## cubic tetrafluorosilane [I-43m, cubic]
HSE06+D3 results
density: 2.166 g cm⁻³
average nearest-neighbour interatomic distance: 1.564 Å
lab value: density = 2.12 g/cm³ (cubic)

## monoclinic InAl5NP3As2 [Pm, monoclinic]
r2SCAN results
density: 3.486 g cm⁻³
average nearest-neighbour interatomic distance: 2.254 Å
cell parameter a: 6.634 Å
unit-cell edge length b: 3.827 Å
lattice parameter c: 9.504 Å
cell angle beta (conventional cell): 90.39 deg

## TiSTe [Aem2]
r2SCAN+rVV10 results
density: 4.749 g cm⁻³
average nearest-neighbour interatomic distance: 2.529 Å
cell parameter a: 12.97 Å
unit-cell edge length b: 3.602 Å
lattice parameter c: 6.215 Å
average distance from the Ti site to its 3 nearest neighbors: 2.402 Å

## orthorhombic Sn2CdS3 [Cmcm, orthorhombic]
r2SCAN+rVV10 results
density: 5.378 g cm⁻³
average nearest-neighbour interatomic distance: 2.700 Å
cell parameter a: 5.725 Å
unit-cell edge length b: 16.85 Å
lattice parameter c: 5.712 Å

## Pb3SnS4 [Cmmm]
HSE06 results
density: 6.916 g cm⁻³
average nearest-neighbour interatomic distance: 2.950 Å

## Mg2AsBiO6 [R3]
r2SCAN results
density: 6.276 g cm⁻³
average nearest-neighbour interatomic distance: 1.930 Å
cell parameter a: 5.228 Å
lattice parameter c: 14.37 Å
average distance from the As site to its 6 nearest neighbors: 1.864 Å

## monoclinic PdGe2 [C2/m, monoclinic]
r2SCAN results
density: 7.942 g cm⁻³
average nearest-neighbour interatomic distance: 2.548 Å
cell parameter a: 8.561 Å
unit-cell edge length b: 3.869 Å
lattice parameter c: 7.463 Å
cell angle beta (conventional cell): 121.6 deg

## rhombohedral CdAu6 [R-3, rhombohedral]
PBEsol results
density: 17.67 g cm⁻³
average nearest-neighbour interatomic distance: 2.794 Å
cell parameter a: 12.20 Å
lattice parameter c: 2.832 Å
average distance from the Cd site to its 8 nearest neighbors: 2.860 Å

## tetragonal AgCsC2 [P4_2/mmc, tetragonal]
r2SCAN results
density: 3.633 g cm⁻³
average nearest-neighbour interatomic distance: 1.994 Å
cell parameter a: 5.273 Å
lattice parameter c: 8.708 Å
average distance from the Ag site to its 2 nearest neighbors: 2.015 Å
lab value: a = 5.247 Å

## trigonal ScBaO6I [P312, trigonal]
PBEsol results
density: 4.787 g cm⁻³
average nearest-neighbour interatomic distance: 2.007 Å
cell parameter a: 5.381 Å
lattice parameter c: 5.606 Å
average distance from the Sc site to its 6 nearest neighbors: 2.108 Å

## PbSnZnSe3 [I4mm]
r2SCAN results
density: 6.624 g cm⁻³
average nearest-neighbour interatomic distance: 2.594 Å
cell parameter a: 4.248 Å
lattice parameter c: 17.45 Å
Se-site bond distance averaged over the first neighbor shell: 2.809 Å

## Nb3CrAl2Si2 [P3m1]
PBEsol results
density: 5.554 g cm⁻³
average nearest-neighbour interatomic distance: 2.469 Å
cell parameter a: 3.416 Å
lattice parameter c: 13.04 Å
average distance from the Si site to its 6 nearest neighbors: 2.420 Å

## trigonal Zn3Pb3S2Se4 [P3m1, trigonal]
PBEsol results
density: 5.957 g cm⁻³
average nearest-neighbour interatomic distance: 2.576 Å
cell parameter a: 4.063 Å
lattice parameter c: 23.36 Å
average distance from the Pb site to its 4 nearest neighbors: 2.858 Å

## hexagonal germanium monoselenide [P6_3mc, hexagonal]
r2SCAN+rVV10 results
density: 4.498 g cm⁻³
average nearest-neighbour interatomic distance: 2.564 Å
cell parameter a: 4.731 Å
lattice parameter c: 5.776 Å
minimum pair distance r_min around Ge sites: 2.564 Å
lab value: GeSe (orthorhombic, Pnma): density = 5.6 g/cm³ (298 K)

## trigonal NiCo2Si2 [P3m1, trigonal]
PBEsol results
density: 6.273 g cm⁻³
average nearest-neighbour interatomic distance: 2.281 Å
cell parameter a: 3.557 Å
lattice parameter c: 11.24 Å
average distance from the Co site to its 8 nearest neighbors: 2.320 Å

## cubic perovskite TaSrO3 [Pm-3m, cubic], +1.5% biaxial strain parallel to (110)
r2SCAN results
density: 7.901 g cm⁻³
average nearest-neighbour interatomic distance: 2.181 Å
shortest Ta–neighbor distance in the first coordination shell: 2.017 Å
maximum distance from Ta to its first-shell neighbors: 2.046 Å
lattice strain Δd/d0 of the (110) planes: -1.447 %